- Hf5S6Se4 in P3m1, +2% biaxial strain in the (0001) plane, other dimensions held: PBE+D3(BJ) calculated band gap 0.44 eV; vs observed: unstrained HfS1.2Se0.8 (alloy, CdI2-type layered hexagonal, P-3m1): band gap = 1.66 eV (300 K, optical absorption)
- CdSnO2 in P4mm: vdW-DF-C09 volume 16.7 Å³/atom
- K3IBr2 in P-3m1: MACE-MPA-0 (machine-learned potential) energy of formation -1.80 eV/atom
- Cs2CaH2Cl2 in P4/mmm, using the Rb2CaH2Cl2 cell parameters: PBE+D3(BJ) mean electron mass 1.08 m_e
- GaSiGe2 in P2: DFT (PBEsol) (remark: doubtful: it includes the strain energy of another functional's geometry) energy of formation 0.17 eV/atom
- Ga3AlN4 in P3m1, +1.6% uniaxial strain along [0001], other dimensions held: DFT (PBEsol) mean distance to the nearest neighbour 1.935 Å, shortest distance from Ga to its first shell of neighbours 1.944 Å, longest distance from Ga to its first shell of neighbours 1.978 Å
- Cs2RbF3 in I4/mmm: DFT (PBE) elastic constant C13 12.26 GPa, elastic constant C33 38.78 GPa, elastic constant C44 8.52 GPa
- RuO4 in P-43n, +2.4% biaxial strain in the (111) plane, other dimensions held: r2SCAN+D3(BJ) energy relative to the unstrained cell 0.694 meV/atom, mean in-plane stress, positive in tension 0.734 GPa
- CsKPb2I6 in P4/mmm: DFT (PBE) hole mass (harmonic mean over directions) 0.111 m_e
- In4Te2SeS in Pm: MACE-MPA-0 (machine-learned potential) bulk modulus 16 GPa
- potassium fluoride in Fm-3m, ε_[001] = +2%, uniaxial: PBE+D3(BJ) energy relative to the unstrained cell 1.429 meV/atom, uniaxial stress, positive in tension 1.154 GPa
- PZT 50/50 in Imm2, [001]–[010] shear strain: +2.25%: DFT (PBE) calculated band gap 2.35 eV
- CoPtFe2 in Pmmm: EAM (force field) lowest optical phonon at the zone centre (negative if imaginary) 87.00 cm⁻¹
- SnGeO4 in Pmn2_1, ε_[100] = +1.5%, uniaxial: DFT (PBE) mean electron mass 0.17 m_e
- PtPN3 in Amm2: PET-OMAD-S (machine-learned potential) energy of formation 0.25 eV/atom
- zinc-blende tin carbide in F-43m: DFT (PBE) Poisson's ratio (Hill average) 0.197, Vickers hardness (empirical estimate) 13.17 GPa, longitudinal speed of sound in a polycrystal 5.978 km/s, transverse speed of sound in a polycrystal 3.672 km/s, elastic Debye temperature 471.4 K
- sulvanite-type copper niobium sulfide in P-43m: MACE-MPA-0 (machine-learned potential) shear modulus (Hill average) 24.08 GPa, Young's modulus (Hill average) 60.19 GPa, elastic constant C11 89.41 GPa, elastic constant C12 15.41 GPa, elastic constant C44 17.94 GPa, Poisson's ratio (Hill average) 0.250
- Ti3TaAl8 in Imm2: PET-OMat-S (machine-learned potential) lowest optical phonon at the zone centre (negative if imaginary) 97.22 cm⁻¹
- germanium disulfide in P4_2/nmc, (001)-plane biaxial strain: -4.5%, cell clamped out of plane: PBE+D3(BJ) energy relative to the unstrained cell 44.52 meV/atom, mean in-plane stress, positive in tension -7.858 GPa
- Ti2TaRh6Pt3 in Pmm2: PET-OMat-S (machine-learned potential) energy of formation -0.73 eV/atom
- gallium arsenide: PBE+D3 (remark: doubtful: the gap is so narrow that the bands may be inverted) mean electron mass 0.02 m_e; vs observed: electron mass = 0.067 m_e (bulk)
- CaZrIn3Sn3 in P4mm: DFT (PBEsol) density of states within about 0.2 eV of the Fermi level 0.501 states/eV per atom
- WMoCo6 in P-6m2, +3% [11-20] uniaxial strain, lateral dimensions fixed: SevenNet-0 (machine-learned potential) energy relative to the unstrained cell 11.09 meV/atom, uniaxial stress, positive in tension 9.445 GPa
- GeSi4 in R3m, ε_[0001] = +1%, uniaxial: PW91 calculated band gap 0.54 eV; vs observed: Si0.8Ge0.2 (alloy, amorphous): optical gap = 1.62 eV (film, hydrogenated (a-Si1-xGex:H), glow discharge)